HSE06 run on CdZn3Sn4N8 (space group P-4) finished: computed band gap Eg = 1.01 eV
r²SCAN+rVV10 run on CdGa2Se4 (space group R3) finished: computed band gap Eg = 1.84 eV [expt.: CdGa2Se4 (defect chalcopyrite, I-4): band gap 2.32 eV (direct, unpolarized optical absorption)]
HSE06 run on V2SiO4 (space group Imma) finished: computed band gap Eg = 2.73 eV
HSE06 run on LiCu5Mg3Zn4Al4Se16 (space group P1) finished: computed band gap Eg = 2.14 eV
HSE06 run on Na12Nb4O15(O2) (space group P1) finished: computed band gap Eg = 4.90 eV
HSE06 run on Ga4Sb2O9 (space group Pbam) finished: computed band gap Eg = 4.09 eV
r2SCAN run on TiAl4C4 (space group P-3m1) finished: computed band gap Eg = 0.00 eV
HSE06 run on galena (PbS) (space group Fm-3m) finished: computed band gap Eg = 0.86 eV [expt.: band gap 0.41 eV (powder, diffuse reflectance)]
HSEsol run on Ba23HgSb8(BO3)8 (space group P3m1) finished: computed band gap Eg = 1.28 eV
r2SCAN run on PbBe4TiO7 (space group P6_3mc) finished: computed band gap Eg = 3.12 eV
HSE06 run on Ti2Os4AlSb (space group P4/mmm) finished: computed band gap Eg = 0.70 eV
HSE06 run on Nd2Pt2O7 (space group Fd-3m) (remark: 4f levels left out) finished: computed band gap Eg = 2.67 eV